Calculated properties

| Crystal | Space group | System | Theory | Remark | top zone-centre optical mode [cm^-1] | measured |
|---|---|---|---|---|---|---|
| Pb₂SSnTe₂ | P3m1 | pressurized to 1.5 GPa | r2SCAN meta-GGA | without LO-TO splitting | 183 | - |
| tetragonal Si₂Y | - | +1.5% (001) biaxial strain, out-of-plane dimension fixed | DFT (PBEsol) | without LO-TO splitting | 418 | - |
| Br₄O₄Sc₃V | Fmm2 | - | r2SCAN+D3(BJ) | without LO-TO splitting | 660 | - |
| ordered Cd₀.₅Hg₀.₅PbS₁.₅Se₀.₅ | Pm | - | HSE06 hybrid DFT | without LO-TO splitting | 296 | - |
| ordered Mg₀.₈Zn₀.₂S | R3̄m | - | r2SCAN meta-GGA | without LO-TO splitting | 401 | - |
| AlAsB₃Sb₃ | R3m | - | r2SCAN meta-GGA | without LO-TO splitting | 594 | - |
| ordered In₀.₅Ga₀.₅As₀.₂₅Sb₀.₇₅ | Pmm2 | - | r2SCAN meta-GGA | without LO-TO splitting | 224 | - |
| InGa3AlP5 | R3m | on the lattice of InGa3AlAs5 | DFT (PBEsol) | without LO-TO splitting | 391 | - |
| ordered Zn₀.₅Hg₀.₅Se₀.₂₅Te₀.₇₅ | P3m1 | (101̄0) in-plane biaxial strain of -1.6% | Stillinger-Weber (force field) | without LO-TO splitting | 277 | - |
| C₂CrN₄Nb₄V | Cm | (100) in-plane biaxial strain of +1.5% | r2SCAN meta-GGA | without LO-TO splitting | 646 | - |
| BaAu2GeTe4 | I222 | - | r2SCAN meta-GGA | without LO-TO splitting | 223 | - |
| CsSe₃Si | P1̄ | - | r2SCAN meta-GGA | without LO-TO splitting | 485 | - |
| AuCoP | P4/nmm | - | DFT (PBEsol) | without LO-TO splitting | 378 | - |
| Al₂GaPSb₂ | P3m1 | (0001) in-plane biaxial strain of +3.6% | DFT (PBEsol) | without LO-TO splitting | 408 | - |
| ordered Mg₀.₄Zn₀.₆S₀.₂Te₀.₈ | R3m | - | PET-OMAD-S+D3(BJ) (machine-learned potential) | without LO-TO splitting | 327 | - |
| YTaGe | P4/nmm | - | DFT (PBEsol) | without LO-TO splitting | 211 | - |
| Sn3Ge5 | P-4m2 | +1.5% biaxial strain in the (110) plane, other dimensions held | r2SCAN meta-GGA | without LO-TO splitting | 250 | - |
| ordered GaAs₀.₆Sb₀.₄ | R3m | - | PET-MAD-S 1.6+D3(BJ) (machine-learned potential) | without LO-TO splitting | 271 | - |
| NbNiSi | P6̄2m | - | MACE-MPA-0 (machine-learned potential) | without LO-TO splitting | 377 | - |
| Hf₃O₈Pb | Immm | - | DFT (PBEsol) | without LO-TO splitting | 754 | - |
| RuRhInSn | F-43m | - | rev-vdW-DF2 | without LO-TO splitting | 175 | - |
| AsCa₂MgP | Cmc2₁ | - | r2SCAN meta-GGA | without LO-TO splitting | 351 | - |
| 15R-CSi | R3m | +1.6% (112̄0) biaxial strain, out-of-plane dimension fixed | non-SCC DFTB (tight binding) | without LO-TO splitting | 705 | unstrained CSi (15R, R3m): highest zone-centre phonon 965 cm⁻¹ (Raman) |
| Au2BrI | P-421m | +1% uniaxial strain along [110] | HSE06+D3(BJ) | doubtful: it relaxed to a cell whose proportions differ from the given one's by over 8%; without LO-TO splitting | 239 | - |
| BiF₅N₂ | Immm | [010], [100] shear strain component = +1.2% | r2SCAN+D3(BJ) | doubtful: the differences between the cells may be largely numerical noise or rounding; without LO-TO splitting | 2418 | - |
| As₇P₅Ru₃ | P1 | [010] axis strained by +3%, remaining dimensions unchanged | DFT (PBEsol) | without LO-TO splitting | 408 | - |
| Co₃IrNb₂ | R3̄m | - | HSE06 hybrid DFT | without LO-TO splitting | 356 | - |
| hafnon (HfO₄Si) | - | (001) in-plane biaxial strain of +1.5% | r2SCAN meta-GGA | without LO-TO splitting | 1007 | unstrained HfO4Si (I41/amd): highest zone-centre phonon 1022 cm⁻¹ (powder, Raman spectroscopy) |
| CaNiPtSi₂ | I4̄m2 | - | HSE06 hybrid DFT | without LO-TO splitting | 372 | - |
| Nb2AsP | R3m | - | MACE-MPA-0 (machine-learned potential) | without LO-TO splitting | 324 | - |
| AuO2F6 | P-1 | at 3 GPa | r2SCAN+D3(BJ) | without LO-TO splitting | 1827 | - |
| Nb5Pb | Cmmm | - | HSE06 hybrid DFT | without LO-TO splitting | 236 | - |